{"formula": "Nb-Au compound Nb₃Au₂", "sg": "I4/mmm", "case": "uniaxial [100] strain of -1.5%", "xc": "BLYP", "mean atomic volume [Å³ per atom]": 18.7, "measured": "unstrained Nb3Au2 (I4/mmm): volume = 17.34 Å³/atom (diffraction)"}